[r²SCAN] MgB16N16 in P3m1: B0 = 361 GPa
[r2SCAN+rVV10] Bi3O4Cl in P2/c: V/N = 18.5 Å3/atom [expt.: Bi3O4Cl (C2/c): volume = 18.66 Å³/atom (293 K, diffraction)]
[r2SCAN+rVV10] Sr4As2Te in I-42d: mass density = 4.73 g/cc, energy relative to the most stable decomposition products = -25 meV atom⁻¹, atomisation energy per atom = 3.91 eV per atom
[r²SCAN] Zr4Cd2GaN2 in No. 160: elastic shear modulus = 71 GPa, modulus of elasticity = 180 GPa
[r²SCAN] Ba2LaAlO5(101) surface in No. 140: ionisation energy = 4.42 eV
[r²SCAN] Pd5Pt3As16 in No. 148: V/N = 18.2 Å3/atom
[DD-r2SCANH] AlOF in Pnma: DD-r2SCANH minimum direct gap minus fundamental gap = 0.32 eV
[r2SCANh] Bi4Ti3O12 in I-43d: V/N = 16.5 Å3/atom [expt.: Bi4Ti3O12 (Fmmm): volume = 12.97 Å³/atom (diffraction)]
[r2SCAN+rVV10] TiTe2 (titanium ditelluride) in No. 165: heat of formation = -0.81 eV per atom [expt.: TiTe2 (P-3m1): formation enthalpy = -50.9 kcal/mol]
[r2SCAN+rVV10] ordered Cd0.5Zn0.5Se0.5S0.5 in No. 24: mass density = 5.09 g/cc, energy relative to the most stable decomposition products = 34 meV atom⁻¹, atomisation energy per atom = 3.01 eV per atom
[r²SCAN] tetragonal rhenium disilicide(110) surface: surface energy σ = 0.34 J/m2
[r²SCAN] NaCa5Nb6O19 in No. 5: computed Eg = 0.00 eV